Calculated properties

Calculations on orthorhombic silicon dioxide (SiO2) in #46 (biaxially strained by +0.8% in the (001) plane) with non-SCC DFTB (tight binding) yield a total energy per atom referenced to zero strain of 0.913 meV per atom and a mean in-plane stress σ_∥ (positive = tensile) of 1.086 GPa.

Calculations on tetragonal Hf2GeSiO8 in #119 with DFT (PBEsol) yield a hole effective mass (harmonic mean over directions) of 2.671 m0.

With SCAN, we obtain for trigonal MgZn3S4 in #156 (at the lattice parameters of CdZn3S4) a calculated VBM–CBM gap of 2.8 eV. As measured, Zn0.75Mg0.25S (alloy, P63mc) has a band gap of 3.95 eV (film, 300 K, optical transmission).

With PBE+D3(BJ), we obtain for hexagonal TaMo3S8 in #187 a cell parameter a of 3.188 angstrom, a unit-cell parameter c of 24.04 angstrom, a calculated density of 5.692 g/cc, a mean NN distance of 2.416 angstrom, a shortest Mo–neighbor distance in the first coordination shell of 2.406 angstrom and a d_max from Mo to its first coordination shell of 2.407 angstrom.

With PBE+D3(BJ), we obtain for hexagonal InB2Sb3 in #187 a cell parameter a of 3.703 angstrom, a unit-cell parameter c of 22.68 angstrom, a calculated density of 6.188 g/cc and a mean NN distance of 2.327 angstrom.

Calculations on Zn2ScAl3O8 in R-3m with DFT (PBE) (remark: doubtful: it includes the strain energy of another functional's geometry) yield a heat of formation of -2.6 eV/atom.

Calculations on rhombohedral Al4NP2As in #160 with r2SCAN meta-GGA yield a m_e* of 0.19 m0.

With DFT (PBEsol), we obtain for cubic tin(IV) selenide (SnSe2) in #227 a cell volume per atom of 26 Å3/atom. In the lab, SnSe2 (P-3m1) shows a volume of 25.64 Å³/atom (diffraction).

Calculations on monoclinic WMo3Te8 in #6 with PBE+D3(BJ) yield a shortest Mo–neighbor distance in the first coordination shell of 2.700 angstrom and a d_max from Mo to its first coordination shell of 2.878 angstrom.

With DFT (PBE), we obtain for orthorhombic HfSi2O6 in #21 (strained +2.4% in shear between [100] and [001]) a m_e* of 0.59 m0.

With DFT (PBEsol), we obtain for tetragonal BaHg2P2 in #139 an electronic density of states near the Fermi level (within about 0.2 eV) of 0.366 states/eV per atom.

With PW91+SOC, we obtain for face-centered cubic antimony an electronic density of states near the Fermi level (within about 0.2 eV) of 0.678 states/eV per atom and a Fermi velocity averaged over the Fermi surface of 13.87 10⁵ m/s.

Calculations on trigonal TaWMo3P5 in #156 (biaxially strained by -1.6% in the (10-10) plane) with PET-MAD-S 1.6 (machine-learned potential) yield a cell volume per atom of 14 Å3/atom.

Calculations on orthorhombic Ca2Zn3O5 in #71 (at 8 gigapascals) with rigid-ion Morse (force field) yield a cell volume per atom of 11 Å3/atom.

Calculations on a two-dimensional crystal of Ba2SnGeS4 with DFT (PBE) yield a hole effective mass (harmonic mean over directions) of 0.296 m0.

Calculations on hexagonal Cr3Fe3Sn2 in #187 with PET-OMat-S (machine-learned potential) yield a cell volume per atom of 14 Å3/atom.